DFT results

With revPBE+D3, we obtain for La3Si2 in P4/mbm a cell parameter a of 7.802 Å and a lattice constant c of 4.342 Å. As measured, it has a = 7.87, c = 4.5 Å.

Calculations on orthorhombic Eu1 Ga2 Se4 in No. 70 with LDA yield a cell parameter a of 12.556 Å, a unit-cell parameter b of 20.713 Å and a lattice constant c of 20.872 Å. Experiment gives it a = 12.736, b = 21.336, c = 21.579 Å (diffraction, on the paper's own axes).